crystal, symmetry, case, functional, remark, result, observed
chalcopyrite CdSnAs2, -, -, PET-OMat-S (machine-learned potential), -, compression modulus 42 GPa, -
pyrochlore In2Ge2O7, -, ε_biax = +1.2% in the (001) plane, DFT (r2SCAN), -, strain-induced change in total energy 3.900 meV atom⁻¹; mean biaxial stress (tension positive) 5.310 GPa, -
rutile ZnF2, P4_2/mnm, +1.5% strain applied along the [001] axis, DFT (PBE), -, strain-induced change in total energy 0.872 meV atom⁻¹; uniaxial stress (tension positive) 1.620 GPa, -
WMoO6, Cmm2, -, DFT (PBE), doubtful, hole effective mass (harmonic mean over directions) 1.747 mₑ, -
YBaCuFeO5, P4mm, -, DFT (PBEsol), -, formation energy per atom -2.2 eV/atom, -
Hg2 Mo1 O4, -, freestanding sheet, DFT (PBE), -, electron affinity χ 4.7 eV, -
trigonal O2 Sn1, P3_221, -, PBE+D3(BJ), -, volume per atom 16 A^3/atom, O2 Sn1 (P42/mnm): volume 11.92 Å³/atom (diffraction)
In2SeS, P-6m2, -, PBE+D3(BJ), -, calculated Eg 0.5 eV, -
trigonal Al1 Ga1 In1 N3, P3m1, -, DFT (LDA), -, hole effective mass (harmonic mean over directions) 0.700 mₑ, -
L10 NiPt, P4/mmm, -, DFT (r2SCAN), -, net spin moment 0.6 μB per atom, "NiPt (disordered, Fm-3m): saturation moment per atom 0.25 μB (disordered, vibrating sample magnetometer)"
cubic SrF2, Fm-3m, -, GW (G0W0 from PBEsol), -, calculated Eg 10.0 eV, -
monoclinic C1 N1 Nb1 Ta1, Pm, ε_biax = -1% in the (001) plane, PW91, -, volume per atom 11 A^3/atom, -
trigonal B3 N2 Sb1, P31m, -, rev-vdW-DF2, -, formation energy per atom -0.2 eV/atom, -
bracewellite (HCrO2), -, -, SevenNet-0 (machine-learned potential), -, volume per atom 9 A^3/atom, HCrO2 (Pmn21): volume 7.82 Å³/atom (diffraction)
Hf3Si3N8, P-6, on the lattice of Ge3Si3N8, DFT (LDA), -, calculated Eg 1.3 eV, -
Sn2Si2CGe3, R3m, -3% biaxial strain in the (0001) plane, PET-MAD-S 1.6 (machine-learned potential), -, strain-induced change in total energy 19.77 meV atom⁻¹; mean biaxial stress (tension positive) -5.134 GPa, -
hexagonal Ba1 S3 Zr1, P6_3/mmc, -, DFT (LDA), -, minimum optical phonon frequency ω_min at the Γ point (imaginary modes negative) -28.89 cm-1, -
cubic Al4 Mg1 O8 Zn1, F-43m, ε_biax = +2.4% in the (001) plane, MACE-MPA-0+D3(BJ) (machine-learned potential), -, strain-induced change in total energy 8.524 meV atom⁻¹; mean biaxial stress (tension positive) 5.778 GPa, -
trigonal La1 O3 Y1, P3m1, -, HSEsol, -, calculated lowest direct band-gap energy E_dir 5.900 eV, -
tetragonal In1 N2 Y1, P4/mmm, at p = 3 GPa, DFT (LDA), -, volume per atom 13 A^3/atom, -
orthorhombic Bi1 Ga1 Zr2, Amm2, +3% shear deformation between [001] and [010], DFT (PBEsol), -, density of states N(E) averaged over approximately EF ± 0.2 eV 0.367 states/eV per atom; average band velocity magnitude at EF 3.618 10⁵ m/s; strain-induced change in total energy 1.816 meV atom⁻¹; shear stress 0.915 GPa, -
MgScTe2I, P2/m, -, PET-OMAD-S (machine-learned potential), -, volume per atom 29 A^3/atom, -
Sr3SiSe, P3m1, at 4 GPa, DFT (PBE), -, calculated lowest direct band-gap energy E_dir 0.493 eV, -
orthorhombic Cd3 Hg1 S2 Se2, Pmm2, -, PBE+D3(BJ), -, volume per atom 27 A^3/atom, -
Al5C3N, P63/mmc, -2% uniaxial strain along [0001], DFT (PBEsol), -, volume per atom 11 A^3/atom, unstrained Al5C3N (P63mc): volume 11.22 Å³/atom (diffraction)
tetragonal Ba2 Nb1 O6 Sc1, P4/mmm, -, DFT (PBE), -, volume per atom 14 A^3/atom, -
cubic I3 Pb1 Tl1, Pm-3m, -, DFT (PBE), -, minimum optical phonon frequency ω_min at the Γ point (imaginary modes negative) -37.20 cm-1, -
orthorhombic Bi3 Rb2, Fmmm, -, hybrid DFT (HSE06), -, calculated Eg 0.0 eV, -
tetragonal Fe6 Ni1 Pd1, P4/mmm, ε_biax = -3% in the (001) plane, PET-OMat-S (machine-learned potential), -, volume per atom 12 A^3/atom, -
LiAu2Sb2, I4/mmm, at 2 GPa, DFT (PBE), doubtful, density of states N(E) averaged over approximately EF ± 0.2 eV 0.389 states/eV per atom, -
rhombohedral Al1 As7 Ga6, R3m, -1.5% strain applied along the [1-100] axis, DFT (LDA), -, calculated lowest direct band-gap energy E_dir 0.490 eV, -
rhombohedral Al2 Ga5 N7, R-3m, -, PET-MAD-S 1.6 (machine-learned potential), -, formation energy per atom -0.6 eV/atom, -